DFT results

## Pb2SnTiO6 (P4mm)
LDA (VWN) results
calculated band gap E_g: 1.65 eV

## CrTaSe4 (Cmmm)
PBEsol results
mean density of states in a window of roughly ±0.2 eV centred on E_F: 0.429 states/eV per atom
spin polarisation in the vicinity of the Fermi level: 55.40 %
maximum local spin moment: 2.567 μ_B

## Mg2SeSO2 (R3m)
r2SCAN results
remark: doubtful: it includes the strain energy of another functional's geometry
formation enthalpy: -1.29 eV per atom

## fcc Ti
RPBE results
incompressibility: 101 GPa
observed: Ti (α (hcp), P63/mmc): bulk modulus = 105.1 GPa

## Ce (Im-3m)
LDA results
atomic volume: 23.1 Å³ per atom
observed: Ce (Fm-3m): volume = 34.37 Å³/atom (diffraction)

## Mg4SSe3 (P-6m2)
SCAN results
atomic volume: 23.5 Å³ per atom

## Cs2TaNbO6 (P4/mmm)
LDA results
lowest ω_opt(Γ) (< 0 if imaginary): -308.6 cm^-1

## SrCaSi (Pnma)
r2SCAN results
reciprocal of the direction-averaged inverse hole effective mass: 0.497 m₀

## Cd4TeS3 (P-43m), ε_[111] = +1.6%, uniaxial
HSE06 results
calculated smallest direct gap: 1.394 eV

## Hf2Mo3N5 (I4/mmm)
PBEsol results
formation enthalpy: -1.00 eV per atom

## Ti7Nb2 (P-6m2), ε_[0001] = -0.8%, uniaxial
PBE results
mean density of states in a window of roughly ±0.2 eV centred on E_F: 1.304 states/eV per atom
E(ε) − E(0): 0.968 meV atom⁻¹
uniaxial normal stress (compression negative): -1.643 GPa

## Re2N3F3 (C2), ε_[001] = +1.5%, uniaxial
r2SCAN results
remark: doubtful
mean density of states in a window of roughly ±0.2 eV centred on E_F: 0.106 states/eV per atom

## HfTiC2 (P4/mmm)
MACE-MPA-0 (machine-learned potential) results
Voigt–Reuss–Hill shear modulus: 191.0 GPa
E_VRH: 454.7 GPa
stiffness matrix element C11: 498.3 GPa
stiffness matrix element C12: 147.0 GPa
stiffness matrix element C13: 94.39 GPa
stiffness matrix element C33: 535.7 GPa

## V2HfMoO8 (Cmmm)
HSE06 results
calculated band gap E_g: 0.00 eV

## Sc2Ge2Te5 (P-3m1), ε_[11-20] = +0.5%, uniaxial
rev-vdW-DF2 results
E(ε) − E(0): 0.131 meV atom⁻¹
uniaxial normal stress (compression negative): 0.327 GPa

## Li2ClF (P4/mmm), ε_[100] = +3%, uniaxial
PET-OMAD-S (machine-learned potential) results
E(ε) − E(0): 2.602 meV atom⁻¹
uniaxial normal stress (compression negative): 2.179 GPa

## SrPbRu2O6 (Fm-3m), in the SrCaRu2O6 lattice
PBE results
remark: doubtful
net magnetization: 0.35 Bohr magnetons per atom

## TiZrC2 (P4/nmm)
PBEsol results
formation enthalpy: -0.85 eV per atom

## SnGe3O4 (Pm)
PBE results
remark: doubtful: it includes the strain energy of another functional's geometry
formation enthalpy: -1.11 eV per atom

## AuGaTe2 (P3m1)
TPSS results
mean density of states in a window of roughly ±0.2 eV centred on E_F: 0.303 states/eV per atom
mean Fermi speed: 3.297 10⁵ m/s

## MgAgN (Pnma), +0.8% uniaxial strain along [100]
PBE results
calculated band gap E_g: 0.00 eV

## Y3Sc2InP6 (P3m1)
WC results
remark: doubtful: it includes the strain energy of another functional's geometry
formation enthalpy: -1.34 eV per atom

## VMoN2 (R-3m)
PET-OMat-S (machine-learned potential) results
atomic volume: 9.5 Å³ per atom

## Li4AgCuP2 (R3m)
PET-MAD-S 1.6 (machine-learned potential) results
remark: without LO-TO splitting
highest-frequency Γ mode without LO–TO splitting: 451 cm^-1

## Pb6ZnSe7 (R-3m)
BLYP results
calculated band gap E_g: 0.30 eV

## GeS (R3m), ε_[0001] = -2%, uniaxial
PBEsol results
atomic volume: 19.1 Å³ per atom
observed: unstrained GeS (Pnma): volume = 20.48 Å³/atom (diffraction)

## AlB2N3 (Amm2), at 1 gigapascals
LDA results
calculated band gap E_g: 3.13 eV

## Zn2SnO4 (Pbam)
r2SCAN results
remark: doubtful
reciprocal of the direction-averaged inverse hole effective mass: 2.345 m₀

## AgIn (P4/mmm)
PBEsol results
mean density of states in a window of roughly ±0.2 eV centred on E_F: 0.331 states/eV per atom
mean Fermi speed: 11.85 10⁵ m/s

## BiCl3, free-standing 2D crystal
rSCAN results
E_vac − E_VBM: 8.02 eV

## PdNiGeSi (Pmc21), +2% biaxial strain in the (001) plane, other dimensions held
PET-MAD-S 1.6 (machine-learned potential) results
E(ε) − E(0): 9.888 meV atom⁻¹
mean in-plane stress σ_∥ (positive = tensile): 5.349 GPa

## Ni9Ga3C (P4/mmm), +0.75% isotropic strain within the (001) plane
PBE results
strain perpendicular to the (001) plane: -1.039 %